Calculated properties

With vdW-DF3-opt1, we obtain for HfZrMoN3 in P-6m2 a N(E) within ~0.4 eV of EF of 0.550 states/eV per atom.
Calculations on FeGa in P6/mmm with HISS (remark: doubtful; without LO-TO splitting) yield a top zone-centre optical mode of 314 cm⁻¹.
With r2SCAN+D3(BJ), we obtain for AsPO4 in Cmcm a mean atomic volume of 12.8 A^3/atom. Measurements on AsPO4 (Pnma) find a volume of 12.71 Å³/atom (diffraction).
With HSE06, we obtain for YSi2TaSe8 in I-4m2 a calculated Eg of 0.99 eV.
Calculations on Ti2Sn in P63/mmc (P = 12 GPa) with LDA (remark: doubtful: the average over energy may be far from the value at the Fermi level itself, and can even change the other way) yield a N(E) within ~0.2 eV of EF of 0.563 states/eV per atom.
With PBEsol, we obtain for InAl3P2Sb2 in C2 (remark: doubtful) a ⟨ε∞⟩ of 11.28 and a directionally averaged long-wavelength refractive index of 3.359.
With WC, we obtain for Ta6As5P in P-62m a formation energy of -0.66 eV atom⁻¹.
Calculations on BaSrCa2Bi2O in I4mm with HSE06 yield a mean atomic volume of 30.3 A^3/atom.
With SevenNet-0 (machine-learned potential), we obtain for BaSrCa2Sb2O in I4mm (under biaxial strain of -3.6% in the (001) plane) (remark: without LO-TO splitting) a top zone-centre optical mode of 246 cm⁻¹.
Calculations on Cs4Si2AsP3 in Cm with r2SCAN+D4 yield a ⟨ε∞⟩ of 5.200 and a directionally averaged long-wavelength refractive index of 2.280.
With r2SCAN, we obtain for YRuGa5 in P4/mmm an a of 4.281 Å, a c lattice constant of 6.878 Å, a calculated density of 7.096 g/cm³ and a mean nearest-neighbor separation of 2.659 Å.
With BEEF-vdW, we obtain for Sn2TiO4 in P-3m1 a calculated Eg of 1.90 eV. When Sn2TiO4 (P42/mbc) is measured, the optical gap is 1.5 eV (roughly, the onset of the photovoltage, at an unstated temperature, by surface photovoltage spectroscopy, on a powder).